First-principles data

monoclinic BiVO2(SeO3)2 [P21/c, No. 14] | optB86b-vdW | E_f -1.45 eV/atom
cubic Laves phase cerium dialuminide | vdW-DF2 | magnetic moment per atom 0.36 μB/atom
monoclinic BaSnS2 [P21/c, No. 14] | PBE0 | unit-cell parameter a 6.125 Å | b-axis lattice constant 12.339 Å | c-axis lattice parameter 6.294 Å | unit cell parameter beta 95.85 degrees [experiment: a = 6.092, b = 12.162, c = 6.246 Å (monoclinic, P21/c setting, powder XRD, on the paper's own axes)]
jamesonite (Pb4FeSb6S14) | revPBE+D3 (remark: D3 may have made this false) | volume per atom 22.8 Å³/atom [experiment: volume 24.27 Å³/atom (296 K, diffraction)]
orthorhombic caesium triborate (CsB3O5) [P212121, No. 19] | vdW-DF3-opt2 | unit-cell parameter a 6.194 Å | b-axis lattice constant 8.505 Å | c-axis lattice parameter 9.096 Å [experiment: a = 6.18, b = 8.48, c = 9.17 Å (diffraction, on the paper's own axes)]
orthorhombic CsYZnSe3 [Cmcm, No. 63] | MS2 | unit-cell parameter a 4.140 Å | b-axis lattice constant 16.064 Å | c-axis lattice parameter 10.919 Å [experiment: a = 4.141, b = 15.815, c = 10.928 Å (153 K, diffraction, on the paper's own axes)]
tetragonal dimercury dichloride (HgCl) [I4/mmm, No. 139], r2SCAN+rVV10 optimized structure | RPA | E_f -0.67 eV/atom [experiment: formation enthalpy -132.6 kJ/mol (tetragonal, 298 K)]
tetragonal Tl2TeBr6 [P4/mnc, No. 128] | BLYP (remark: it relaxed far from the starting structure) | E_f -0.65 eV/atom
cubic cesium hexaiodostannate(IV) (Cs2SnI6) [Fm-3m, No. 225] | PET-MAD, harmonic, on a structure that the potential relaxed and DFT didn't (remark: without LO-TO splitting) | highest optical phonon frequency at Γ 158 cm⁻¹
orthorhombic PbCuAsS3 [Pmn21, No. 31] | optB88-vdW | volume per atom 23.1 Å³/atom [experiment: volume 22.49 Å³/atom (diffraction)]
half-Heusler GdPdBi | vdW-DF2 | unit-cell parameter a 6.998 Å [experiment: a = 6.691 Å (300 K, powder X-ray diffraction)]
manganese(II) metasilicate clinopyroxene | r2SCAN | volume per atom 11.5 Å³/atom [experiment: volume 11.39 Å³/atom (diffraction)]